Calculated properties

* TlTiO(PO4) (Pna21): r²SCAN, corrected for spin-orbit coupling calculated VBM–CBM gap 3.0 eV
* delafossite palladium cobalt oxide (R-3m, #166): RPBE formation energy from the elements -0.7 eV per atom
* dipotassium magnesium dicarbonate (K2Mg(CO3)2) (R-3m, #166): r²SCAN+rVV10 elastic stiffness constant C33 69.6 GPa, elastic stiffness constant C44 7.7 GPa, elastic stiffness constant C66 66.0 GPa
* nickel tungsten oxide (NiWO4) (P2/c, #13): HSE06, corrected for spin-orbit coupling formation energy from the elements -1.9 eV per atom [experiment: formation enthalpy -1128.4 kJ/mol (298 K)]
* beta-lithium aluminide (Fd-3m, #227): RPBE formation energy from the elements -0.2 eV per atom [experiment: formation enthalpy -48.1 kJ/mol (298 K)]
* huntite-type gadolinium ferroborate: r²SCAN+U, Reuss's bound, as under hydrostatic pressure bulk elastic modulus 172 GPa
* KTP-type RTA: r²SCANh lattice parameter along the a axis 13.238 angstrom, lattice constant b 6.678 angstrom, lattice parameter c 10.735 angstrom [experiment: a = 13.261, b = 6.679, c = 10.769 Å (295 K, diffraction, on the paper's own axes)]
* half-Heusler LaPdBi: optB86b-vdW lattice parameter along the a axis 6.894 angstrom [experiment: a = 6.82 Å]
* spinel zinc iron oxide (Fd-3m, #227), on the r2SCAN+U structure: PBEsol-1/2 calculated VBM–CBM gap 1.0 eV [experiment: band gap 1.9 eV (approximate value)]
* orthorhombic caesium lead bromide: r²SCAN+rVV10 static relative permittivity 17 [experiment: static permittivity 20.5 (MHz dielectric measurement)]
* perovskite potassium zinc trifluoride: vdW-DF2 lattice parameter along the a axis 4.161 angstrom [experiment: a = 4.058 Å (cubic perovskite)]
* antifluorite Li2S (Fm-3m): HSE06+D3 calculated Eg^dir 5.84 eV
* Be3Mn4Si3O12S (P-43n): BEEF-vdW bulk elastic modulus 109 GPa [experiment: bulk modulus 111 GPa (helvite, single crystal, single-crystal compression)]
* ZnB12O14(OH)10 (P21/c, #14): revPBE+D3 average volume per atom 9 Å³/atom [experiment: volume 8.94 Å³/atom (296 K, diffraction)]
* C15 HoIr2: BEEF-vdW formation energy from the elements -0.8 eV per atom
* AlB2-type tantalum diboride (P6/mmm, #191): B3LYP elastic stiffness constant C33 422 GPa, elastic stiffness constant C44 188 GPa, elastic stiffness constant C66 230 GPa
* galena (lead monosulfide) (Fm-3m, #225): r²SCAN highest zone-centre mode frequency (LO/TO splitting included) 221 cm⁻¹, long-wavelength LO phonon frequency ωLO 221 cm⁻¹ [experiment: zone-centre LO phonon 212 cm⁻¹ (cubic)]
* B2 ScRu (Pm-3m): PBE0 average volume per atom 16 Å³/atom [experiment: volume 16.43 Å³/atom (diffraction)]
* BaY2ZnO5 (Pnma, #62): RPBE static relative permittivity 27 [experiment: static permittivity 15.4 (ceramic, at 10 GHz)]
* vacancy-ordered double perovskite cesium hexabromotellurate(IV): PBEsol formation energy from the elements -1.1 eV per atom
* orthorhombic barium diiodide (Pnma, #62), on the r2SCAN+rVV10 structure: diffusion Monte Carlo cohesive energy 3.77 eV per atom [experiment: cohesive energy 237 kcal/mol]
* Cr3Si (Pm-3n): BLYP formation energy from the elements -0.2 eV per atom [experiment: formation enthalpy -30 kcal/mol (298 K)]
* chalcopyrite copper indium disulfide: PBE+D3 lattice parameter along the a axis 5.505 angstrom, lattice parameter c 11.096 angstrom [experiment: a = 5.528, c = 11.08 Å (chalcopyrite, 298 K)]
* caesium bismuth bromide (Cs3Bi2Br9) (P-3m1, #164): HSEsol average volume per atom 38 Å³/atom [experiment: volume 38.79 Å³/atom (diffraction)]
* 3C-carborundum: revPBE (remark: without LO-TO splitting) ω_max(Γ) 769 cm⁻¹ [experiment: highest zone-centre phonon 797.5 cm⁻¹ (3C (zinc blende), 292 K, FTIR reflectance)]
* Y5Sn3 (P63/mcm, #193): r²SCAN cohesive energy 4.66 eV per atom
* MoSi2-type OsAl2: PET-OMATPES (a learned potential that was trained on r²SCAN), at its own relaxed structure and not DFT's average volume per atom 14 Å³/atom
* antifluorite Mg2Sn (Fm-3m): rev-vdW-DF2 elastic stiffness constant C33 74.1 GPa, elastic stiffness constant C44 32.5 GPa, elastic stiffness constant C66 32.5 GPa [experiment: C44 36.6 GPa (sound velocities)]
* KInS2 (C2/c, #15): r²SCAN cohesive energy 3.46 eV per atom
* Eu9MgB20O41S2 (P63/m, #176): BLYP lattice parameter along the a axis 8.433 angstrom, lattice parameter c 25.492 angstrom
* Na6Si3OS8 (P21/c, #14): PBE average volume per atom 23 Å³/atom
* ferroelectric lithium metatantalate: HSEsol calculated VBM–CBM gap 5.4 eV [experiment: band gap 4.7 eV]